DFT results

1. MgZn3S4 (space group R3m): PBEsol energy of formation -1.0 eV per atom
2. PdFe2Pt4Ni5 (space group Pmm2): PBE density of states within about 0.4 eV of the Fermi level 1.009 states/eV per atom, spin polarisation near the Fermi level -40.25 %, largest spin moment on one atom 2.958 μB
3. LaYAl2O6 (space group P-3m1): HSE06@PBE theoretical smallest direct gap 5.288 eV
4. NaHTeO4 (space group P21/c): PBE0@PBE theoretical smallest direct gap 5.057 eV
5. GaAl2P3 (space group P3m1), -0.8% biaxial strain in the (0001) plane: GFN1-xTB (tight binding) volume 21 Å³ per atom
6. hcp cadmium, pressurized to 8 GPa: SCAN (remark: doubtful: the cell isn't fully relaxed) volume 19 Å³ per atom [experiment: Cd (P63/mmc) at ambient pressure: volume 21.59 Å³/atom (diffraction)]
7. ScNbSi (space group Fmmm): WC density of states within about 0.2 eV of the Fermi level 0.585 states/eV per atom
8. lead metaniobate (PbNb2O6) (space group R3): PBE0@PBE theoretical smallest direct gap 5.244 eV